At the PBE+D3(BJ) level, rhombohedral GaInPAs (space group R3m, #160) shows a volume of 24.2 Å³/atom. According to DFT-PBEsol, trigonal ordered Mg0.5Zn0.5O (space group P3m1, #156) (-3% equibiaxial strain in (10-10), other strain components zero) has a hole mass (harmonic mean over directions) of 1.201 m_e, an energy relative to the unstrained cell of 23.87 meV/atom and a mean in-plane stress, positive in tension of -14.36 GPa. According to DFT-r2SCAN, Ni2AsBr (space group P-4m2) (+1.2% uniaxial strain along [100]) has an energy relative to the unstrained cell of 0.721 meV/atom and a uniaxial stress, positive in tension of 1.040 GPa. According to DFT-PBEsol, tetragonal Hg2CaSb2 (space group I4/mmm, #139) (under 2 GPa pressure) (remark: doubtful) has a change in volume of -6.109 %. At the DFT-PBE level, L12 La3In (space group Pm-3m) (-2% biaxial strain in the (110) plane) shows a calculated band gap of 0.00 eV. In experiments on unstrained La3In (Pm-3m), the band gap is 0 eV (a metal, no gap). At the DFT-PBEsol level, trigonal Mg4GeSiO8 (space group P3m1, #156) shows a hole mass (harmonic mean over directions) of 3.441 m_e. At the DFT-PBE level, Sr2PbSnO6 (space group C2/m) (+1.5% biaxial strain in the (001) plane) shows an energy relative to the unstrained cell of 3.629 meV/atom and a mean in-plane stress, positive in tension of 2.731 GPa. At the HSE06@PBE level, LiNbO3-type ZnGeO3 (space group R3c) (+1% biaxial strain in the (0001) plane) shows a calculated smallest direct gap of 3.366 eV. At the DFT (LDA) level, monoclinic PbGeO2 (space group Cm, #8) (under 2 GPa pressure) shows an electron effective mass of 0.46 m_e. According to DFT-PBEsol, GeTiO4 (space group P312) (+0.5% biaxial strain in the (0001) plane) (remark: doubtful) has a hole mass (harmonic mean over directions) of 2.465 m_e. At the PET-MAD-S 1.6 (machine-learned potential) level, β-tin nitride (uniaxial strain ε = +1.5% along [0001]) shows a volume of 16.9 Å³/atom. At the revPBE level, tetragonal Zn3Sr2As2O2 (space group I4/mmm, #139) (remark: doubtful: it includes the strain energy of another functional's geometry) shows a formation energy of -1.20 eV/atom. At the DFT-PBE level, YNiSi3 (space group Cmmm) shows a lattice constant a of 3.926 Å, a lattice constant b of 21.04 Å and a lattice constant c of 3.961 Å. When it is measured, a = 3.93, b = 21.021, c = 3.96 Å (single crystal, single-crystal X-ray diffraction, on the paper's own axes). According to HSE06@PBE, Na2TaNbO6 (space group P4/mmm) (at 12 GPa) has a calculated smallest direct gap of 4.048 eV. According to MACE-MPA-0 (machine-learned potential), monoclinic LuB3O6 (space group C2, #5) has a bulk modulus of 88 GPa. According to PET-MAD-S 1.6 (machine-learned potential), tetragonal InCuAu2 (space group P4/mmm, #123) ((001) in-plane biaxial strain of +1%) has an energy relative to the unstrained cell of 0.453 meV/atom and a mean in-plane stress, positive in tension of 0.439 GPa. According to DFT-r2SCAN, tetragonal MoTi2NbN4 (space group P4/mmm, #123) has a density of states within about 0.2 eV of the Fermi level of 0.520 states/eV per atom. According to DFT-PBEsol, HfAl2 (space group Fd-3m) has a bulk modulus of 125 GPa. At the DFT-PBEsol level, hexagonal AlInCu2Fe2 (space group P-6m2, #187) shows a magnetic moment of 0.76 μB/atom. According to DFT-PBEsol, simple cubic bismuth has a volume of 33.5 Å³/atom. In experiments on Bi (R-3m), the volume is 35.39 Å³/atom (diffraction). According to DFT-r2SCAN, A15 V3Ge (-4.5% equibiaxial strain in (001), other strain components zero) has a calculated band gap of 0.00 eV. In experiments on unstrained V3Ge (Pm-3n), the band gap is 0 eV (a metal, no gap). At the r2SCAN+D3(BJ) level, trigonal ordered AlP0.5As0.5 (space group P3m1, #156) (uniaxial strain ε = +1% along [0001]) shows a mean electronic relative permittivity of 7.723. According to DFT-PBE, β-Ge3N4 (space group P63/m) (remark: doubtful) has a hole mass (harmonic mean over directions) of 6.974 m_e. According to DFT-PBE, Cs2YAsSe (space group P-6m2) (+0.8% uniaxial strain along [11-20]) has a volume of 48.0 Å³/atom. According to DFT-PBEsol, cubic ordered InP0.5As0.5 (space group F-43m, #216) has a density of 5.200 g/cm³, a mean distance to the nearest neighbour of 2.575 Å, a lattice constant a of 11.97 Å and a mean distance from the In site to its 4 nearest neighbours of 2.592 Å. At the DFT-r2SCAN level, monoclinic ZrHfCo4Si4 (space group C2/m, #12) shows a density of states within about 0.2 eV of the Fermi level of 0.434 states/eV per atom. At the rigid-ion Morse (force field) level, monoclinic Sn2GeSiO8 (space group P2/m, #10) ((001) in-plane biaxial strain of -2%) shows a volume of 10.1 Å³/atom. At the PBE0@PBE level, Ga4TeSe3 (space group P3m1) (+1.2% uniaxial strain along [11-20]) shows a calculated band gap of 1.73 eV. At the MACE-MPA-0 (machine-learned potential) level, trigonal tin dioxide (SnO2) (space group P3121, #152) shows a volume of 19.4 Å³/atom. When SnO2 (P42/mnm) is measured, the volume is 11.92 Å³/atom (diffraction). At the DFT-PBEsol level, Cu4Ag2GaSn (space group Amm2) shows a density of states within about 0.2 eV of the Fermi level of 0.262 states/eV per atom. At the SevenNet-l3i5 (machine-learned potential) level, cubic GaTiLa2S6 (space group Fm-3m, #225) shows a formation energy of -1.34 eV/atom. At the MEAM (force field) level, orthorhombic zirconium (Zr) (space group Ibam, #72) shows a volume of 23.3 Å³/atom. Measurements on Zr (Im-3m) find a volume of 23.72 Å³/atom (diffraction).